Computed values

Ta<sub>2</sub>HfC [Cmmm], 44% unlike-species pairs, Cmmm ordering by DFT-PBEsol => average volume per atom 15.6 Å³ per atom
Hf4Ni [Ibam] by DFT-PBEsol => average DOS within approximately ±0.2 eV of the Fermi level 0.892 states/eV per atom
C<sub>4</sub>H<sub>3</sub>N<sub>3</sub> [Pc], 3 GPa by HSE06+D3(BJ) => frequency of the lowest Γ-point optical mode (negative values denote imaginary frequencies) 79.01 cm-1
IrCuI<sub>6</sub> [C2/m] by r²SCAN+D3(BJ) => average DOS within approximately ±0.2 eV of the Fermi level 0.690 states/eV per atom
C10H8Cl2CuI2N2 [P-1], +0.5% uniaxial strain along [100] by DFT (r2SCAN) => magnetization M 0.04 Bohr magnetons per atom
orthorhombic antiperovskite Ca<sub>3</sub>SiO [Pnma], [100] axis strained uniaxially by -0.75% by MACE-MPA-0 (machine-learned potential) => average volume per atom 21.5 Å³ per atom [experimental value: unstrained Ca3SiO (Pnma): volume = 20.98 Å³/atom (diffraction)]
NiPt<sub>6</sub>Fe [P4/mmm], ε<sub>biax</sub> = +4.5% in the (001) plane by MACE-MPA-0 (machine-learned potential) => strain energy per atom 39.35 meV per atom, mean biaxial stress (tension positive) 8.230 GPa
ZnPb<sub>3</sub>S<sub>2</sub>Te<sub>2</sub> [P3m1] by hybrid DFT (HSE06) => calculated E<sub>g</sub> (direct) 1.700 eV
Ni<sub>4</sub>ZrHf<sub>2</sub>Ge<sub>2</sub>Si<sub>2</sub> [Immm] by DFT (r2SCAN) => average volume per atom 14.3 Å³ per atom
Pd<sub>7</sub>Sb [Fm-3m] by PET-OMat-S (machine-learned potential) => average volume per atom 15.9 Å³ per atom
Al<sub>4</sub>MgLa [F-43m] by HSE12s => average DOS within approximately ±0.2 eV of the Fermi level 0.844 states/eV per atom
ordered In<sub>0.25</sub>Ga<sub>0.75</sub>As<sub>0.75</sub>Sb<sub>0.25</sub> [P3m1] by BEEF-vdW => bulk elastic modulus 49 GPa
ordered Ge<sub>0.6</sub>Sn<sub>0.4</sub>Se<sub>0.2</sub>Te<sub>0.8</sub> [Imm2] by PET-MAD-S 1.6 (machine-learned potential) => average volume per atom 29.0 Å³ per atom
Sn<sub>2</sub>Si<sub>2</sub>CGe<sub>3</sub> [Cmm2], strained +4.5% in shear between [001] and [010] by DFT (LDA) => average DOS within approximately ±0.2 eV of the Fermi level 0.187 states/eV per atom
AgTeS<sub>2</sub> [Pmn2<sub>1</sub>], 2 GPa by DFT (r2SCAN) => average volume per atom 23.4 Å³ per atom
Al<sub>4</sub>CoNb<sub>2</sub> [Cm], FM by DFT-PBEsol => average volume per atom 15.1 Å³ per atom
CrTi<sub>5</sub> [Cmmm], strained +4.5% in shear between [001] and [010] by r²SCAN+rVV10 => average DOS within approximately ±0.2 eV of the Fermi level 1.133 states/eV per atom
SmCo2P2 [I4/mmm], -1.6% uniaxial strain along [001] by r²SCAN+SOC (remark: doubtful: the cells may be in different spin or electronic states, so their differences needn't come from the stated change) => magnetization M 1.40 Bohr magnetons per atom
SrZrSbPO8 [Cm], on the lattice of SrZrSbAsO8 by hybrid DFT (HSE06) => average electron effective mass 0.83 m₀
YSeO<sub>3</sub>F [P-1] by SevenNet-l3i5+D3(BJ) (machine-learned potential) => E<sub>f</sub> -2.44 eV/atom
Cu6SbVTe8 [P-4m2] by MACE-MPA-0 (machine-learned potential) => average volume per atom 25.8 Å³ per atom
Co8P8Te5Se3 [P1], -1% biaxial strain in the (001) plane by hybrid DFT (HSE06) => average volume per atom 15.6 Å³ per atom
TiNAt [Pmmn] by PET-MAD-S 1.6+D3(BJ) (machine-learned potential) => bulk elastic modulus 50 GPa
ordered Zr<sub>0.75</sub>Ti<sub>0.25</sub>Se<sub>2</sub> [P-43m] by DFT (LDA) (remark: doubtful: the gap is so narrow that the bands may be inverted) => average electron effective mass 0.37 m₀